DFT results

trigonal Ag2 Ca1 S2 (space group P-3m1, no. 164) by PBEsol+D3(BJ) → directional harmonic mean hole mass ⟨1/mh*⟩⁻¹ 0.383 m_0
cubic B1 N3 Ti4 (space group Pm-3m, no. 221), in the unit cell of Zr4BN3 by LDA+SOC → density of electronic states g(E) within roughly 0.2 eV on either side of the Fermi level 0.507 states/eV per atom
tetragonal Pt1 S1 (space group P42/mmc, no. 131), under uniaxial strain of -1% in the [100] direction by GGA-PBEsol → V/N 18 A^3/atom [experiment: unstrained Pt1 S1 (P42/mmc): volume = 18.36 Å³/atom (diffraction)]
tetragonal Ag2 B1 Ga1 Se4 (space group I-4, no. 82) by HSE → highest zone-center phonon frequency of the computed cell 562.0 1/cm
monoclinic Ga1 In2 N4 Sc1 (space group C2/m, no. 12) by DD-r²SCANH → computed electronic band gap 1.9 eV
TiPdPb (space group F-43m) by GGA-PBEsol (remark: doubtful) → ε∞ (isotropic average) 26.39, orientationally averaged refractive index in the long-wavelength limit 5.137
monoclinic La1 Na2 S3 Sc1 Se1 (space group Pm, no. 6) by vdW-DF3-opt2 → computed electronic band gap 1.8 eV
tetragonal Cd1 Mg2 O4 Zn1 (space group P-4m2, no. 115) by r²SCAN → average electron effective mass 0.29 m_0